Computed values

B2 GaNi / vdW-DF-cx / lattice parameter a 2.883 Å [measured: a = 2.887 Å]
Rb3Ta2AsS11 (Cc) / optB86b-vdW / lattice parameter a 14.481 Å / lattice parameter b 12.782 Å / lattice parameter c 9.577 Å / β angle 99.20 degrees
FeB-type LaSi (Pnma) / DFT-PBEsol / lattice parameter a 8.358 Å / lattice parameter b 3.963 Å / lattice parameter c 5.982 Å [measured: a = 8.392, b = 3.999, c = 6.062 Å (X-ray diffraction, on the paper's own axes)]
alpha-AlH<sub>3</sub> / DFT (r2SCAN) / lattice parameter a 4.432 Å / lattice parameter c 11.757 Å [measured: a = 4.449, c = 11.804 Å (α)]